Simulation summary

We ran HSE06 hybrid DFT on Rh on the Co site in a sheet of AlCoCl6 (1 in 4) and found that its computed max. energy gap near EF is 3.329 eV and its computed electronic gap between occupied and empty levels is 3.329 eV.

When Al7P3AsSb3 [R3m] is calculated with HSE06 hybrid DFT, the computed max. energy gap near EF is 0.829 eV and the computed electronic gap between occupied and empty levels is 0.829 eV.

When a neutral O vacancy (6-fold site) in ZrCs2O3 [Cmcm] (36-atom cell) is calculated with DFT-LDA, the computed max. energy gap near EF is 2.952 eV and the computed electronic gap between occupied and empty levels is 0.915 eV.

Measurements on undoped NbBiO4 (Pnna) find a band gap of 3.08 eV (powder, diffuse reflectance). We ran HSE06 hybrid DFT on Mo on the Nb site in NbBiO4 [C2/c] (1 in 4) (remark: doubtful) and found that its computed max. energy gap near EF is 1.885 eV.

Experiment gives CdTe (P63mc) a band gap of 1.47 eV (film, UV-Vis absorption). When hexagonal CdTe is calculated with DFT (PBEsol), the computed max. energy gap near EF is 0.683 eV and the computed electronic gap between occupied and empty levels is 0.683 eV.

When Sn substituting for Fe in NaFeO2 [Pc] (1 in 8) is calculated with DD-RSH-CAM, the computed max. energy gap near EF is 3.497 eV, the computed electronic gap between occupied and empty levels is 0.813 eV, the net spin magnetic moment per cell is 4 μB and the highest spin moment of any atom is 4.186 μB.

When a neutral native In interstitial in Al2Ga5InN8 [C222] (32-atom cell) is calculated with r2SCAN meta-GGA, the computed max. energy gap near EF is 1.307 eV and the computed electronic gap between occupied and empty levels is 0.000 eV.

When Zn on the Ag site in CdCuAgGeSe4 [I-4] (1 in 4) is calculated with HSE06 hybrid DFT (remark: doubtful), the computed max. energy gap near EF is 0.638 eV.